Computed values

Compound & Space group & Case & Theory & Remark & Result & observed \\
\hline
Y2PtAg & P4/mmm, No. 123 & - & HSEsol & - & calculated E_gap 0.0 eV & - \\
Pt6Te7I & Cm, No. 8 & close pair & PET-MAD-S 1.6 (machine-learned potential) & - & pair binding energy (negative = bound) 0.066 eV & - \\
PuCoC2 (010) surface & Amm2, No. 38 & 9.0 Å film & rVV10 & doubtful & electron work function 4.1 eV & - \\
MgRhZn & I4mm, No. 107 & substitutional cadmium impurity at the magnesium site (Cd(Mg)), 1 in 9 & r2SCAN+SOC & - & density of states within about 0.4 eV of the Fermi energy 0.274 states/eV per atom & - \\
ZrMo3C2N2 & C2/m & (010) surface, 7.4 Å film & r²SCAN & - & density of states within about 0.2 eV of the Fermi energy 0.437 states/eV per atom & - \\
Sr2PdAg3Sb4 & P-4m2, No. 115 & substitutional nickel impurity at the silver site (Ni(Ag)) (5-fold site), 6.67% Ni & r²SCAN & - & lattice parameter a 4.694 Å; lattice parameter c 11.45 Å; average nearest-neighbor distance at the 5-coordinate dopant site 2.560 Å; volume change per atom -1.146 % & - \\
CoAuSn2 & P-3m1, No. 164 & - & HSE06 & - & compression modulus 116 GPa & - \\
NbRu3Si2 & P4/mmm & Ta substituting for Nb, 1 in 4 & HSE12s & - & density of states within about 0.4 eV of the Fermi energy 0.384 states/eV per atom & - \\
La2FeIr4Ge3 & P-4m2, No. 115 & neutral argon in an interstitial position (Ar(i)), 30-atom cell & PBEsol & not the ground state & density of states within about 0.4 eV of the Fermi energy 0.562 states/eV per atom; spin polarization around the Fermi energy -7.28 %; total spin magnetic moment of the cell 6.016 μ_B; largest local spin magnetic moment μ_spin 2.612 μ_B & - \\
Zr3AlC2 MAX phase & P63/mmc & Sn substituting for Al, 1 in 6 & r2SCAN+D3(BJ)+SOC & - & density of states within about 0.4 eV of the Fermi energy 0.256 states/eV per atom & - \\
SrRhBi (010) surface & P21/m, No. 11 & 11.3 Å film & optB88-vdW & - & density of states within about 0.2 eV of the Fermi energy 0.656 states/eV per atom & - \\
V3C (100) surface & Pmmn, No. 59 & 10.4 Å film & HISS & - & calculated E_gap 0.0 eV & - \\
Pt2Pd5 (001) surface & C2/m, No. 12 & 18.2 Å film & r²SCAN & - & electron work function 4.7 eV & - \\
InGa3Al2N6 (100) surface & C2, No. 5 & 4.8 Å film & HSE06 & - & calculated E_g (direct) 2.405 eV & - \\
Ba2Mn2CoNiP4 & C222 & - & r2SCAN+rVV10 & - & atomic volume 18 Å³ per atom & - \\
Sr2PdZn & R3m, No. 160 & neutral native zinc interstitial (Zn(i)), 28-atom cell, from the pure elements & vdW-DF2 & doubtful: it includes the strain energy of another functional's geometry & ΔE_f -0.5 eV & - \\
Y5SnS4 (110) surface & I4/m, No. 87 & 12.5 Å film & HSE06 & - & electron work function 2.1 eV & - \\
half-Heusler HfRhAs & F-43m, No. 216 & - & r²SCAN & - & CBM effective mass 0.22 mₑ & - \\
VReMoO8 & P3m1, No. 156 & - & r2SCAN+rVV10 & - & atomic volume 15 Å³ per atom & - \\
ordered MgTa2Se1.5S2.5 & Pm, No. 6 & - & r²SCAN & - & average distance from S to its 4 nearest neighbors 2.493 Å; average distance from Se to its 4 nearest neighbors 2.640 Å & - \\
Ta4Mo3 & C2/m & (100) surface, 5.1 Å film & WC & - & density of states within about 0.2 eV of the Fermi energy 1.115 states/eV per atom & - \\
Ga4Al3Sb7 & R3, No. 146 & substitutional zinc impurity at the gallium site (Zn(Ga)) (site 2 of 2), 1 in 8 & PBEsol & - & calculated maximum gap around the Fermi energy 0.600 eV; calculated E_LUMO − E_HOMO 0.000 eV & - \\
ordered In0.6Al0.4P (010) surface & C2/m, No. 12 & 5.6 Å film & r²SCAN & - & E_surf 0.7 J m⁻² & - \\
MnAl & Pm-3m, No. 221 & substitutional magnesium impurity at the manganese site (Mg(Mn)), 1 in 16 & HSE06 & - & ΔE_sub 0.7 eV & - \\
Hf3Ir2CuAl3 & P31m, No. 157 & substitutional platinum impurity at the iridium site (Pt(Ir)), 1 in 6 & HSE06 & doubtful: it includes the strain energy of another functional's geometry & ΔE_sub -0.2 eV & - \\
Y4ScSe7 & Cm, No. 8 & - & r²SCAN & - & lattice parameter a 13.18 Å; unit-cell parameter b 3.929 Å; lattice parameter c 12.05 Å & - \\
ordered Hg0.2Zn0.8Te (11-20) surface & R3m, No. 160 & 4.4 Å film & r²SCAN & - & mean nearest-neighbour (NN) spacing 2.591 Å; separation of the film's two opposite outermost atomic planes 3.057 Å; closest atom–atom distance 2.566 Å & - \\
BaAg2SiS2Te2 (100) surface & C2, No. 5 & 14.2 Å film & HSE12s & doubtful: the cells may differ in a second way, such as a distortion that only some of them made, so their differences needn't come from the stated change & calculated E_g (direct) 2.064 eV & - \\
MgFeRh4Al2 & P4/mmm, No. 123 & - & PBEsol & - & density of states within about 0.4 eV of the Fermi energy 0.329 states/eV per atom; spin polarization around the Fermi energy -5.40 %; largest local spin magnetic moment μ_spin 3.194 μ_B & - \\
TiCoNiCu & Pmmm, No. 47 & substitutional gold impurity at the copper site (Au(Cu)), 1 in 8 & PBEsol & - & density of states within about 0.4 eV of the Fermi energy 0.463 states/eV per atom & - \\
pyrite-type PdS2 & Pa-3, No. 205 & - & PBEsol & - & atomic volume 17 Å³ per atom & PdS2 (Pbca): volume = 18.99 Å³/atom (diffraction) \\
Ba2AuP & Fm-3m, No. 225 & - & optB86b-vdW & - & CBM effective mass 0.15 mₑ & - \\